Crystal	Symmetry	System	Theory	Remark	Result	experiment
ZnPdAl2	Fm-3m, No. 225	-	revPBE	-	mean atomic volume 15.3 Å³ per atom	-
zinc metastannate	C2/m, No. 12	at a pressure of 1.5 GPa	DFT (PBE)	doubtful: the differences between the cells may be largely numerical noise or rounding	average electron effective mass 0.16 m₀	-
Nb2Mo3Co3	Amm2	-	WC	doubtful: it includes the strain energy of another functional's geometry	E_f 0.18 eV atom⁻¹	-
NaBeAs	P63/mmc, No. 194	initial symmetry P63mc	AM05	-	mean atomic volume 18.4 Å³ per atom	volume = 18.85 Å³/atom (diffraction)
CdSnPAs	R3m, No. 160	-	PET-OMat-S (machine-learned potential)	-	elastic stiffness constant C44 17.21 GPa	-
NiAg	R-3m	-	SevenNet-l3i5 (machine-learned potential)	-	mean atomic volume 14.7 Å³ per atom	-
W2S3Se	Cm, No. 8	(100) biaxial strain, ε = -1%	PBE+D3(BJ)	-	longest S bond length in the first coordination shell 2.408 Å; strain component in the direction normal to (100) 0.541 %	-
BiSbN2Cl2	Cmmm, No. 65	at a pressure of 3 GPa	DFT (PBE)	-	length of lattice vector a 7.191 Å; lattice constant b 10.05 Å; unit-cell edge length c 3.228 Å; mass density 6.118 g cm⁻³; mean nearest-neighbour (NN) spacing 2.311 Å; shortest N nearest-neighbour distance 2.085 Å	-
D022 VPd3	I4/mmm, No. 139	lattice parameters set to TaPd3 values	DFT (PBE)	-	mean density of states in a window of roughly ±0.2 eV centred on EF 0.871 states/eV per atom; average Fermi velocity 2.902 10⁵ m/s; spin polarization near EF 40.23 %; maximum local spin moment 0.739 μB	-
copper	-	-	PET-MAD-S 1.6 (machine-learned potential)	-	bulk modulus 132 GPa	bulk modulus = 135.3 GPa (single crystal, from literature single-crystal elastic constants)
CSi5	P3m1, No. 156	-	DFT (r2SCAN)	doubtful: it includes the strain energy of another functional's geometry	E_f 0.27 eV atom⁻¹	-
In2BN3	P63mc, No. 186	-	TASK	-	hole eff. mass (directional harmonic avg.) 0.320 m₀	-
Ge2Si	I4/mmm	-	DFT (PBEsol)	-	mean atomic volume 17.4 Å³ per atom	-
SnGeO2S2	Cmmm, No. 65	at a pressure of 16 GPa	revPBE+D3(BJ)	-	mean atomic volume 13.9 Å³ per atom	-
HfZr2SiO8	P-4m2, No. 115	-	MACE-MPA-0 (machine-learned potential)	-	wavenumber of the lowest-lying optical phonon at the Brillouin zone centre (negative if imaginary) -223.2 cm-1	-
2H-tungsten disulfide	-	-	r²SCAN+rVV10	-	calculated bandgap energy 1.13 eV	band gap = 1.35 eV (indirect, bulk)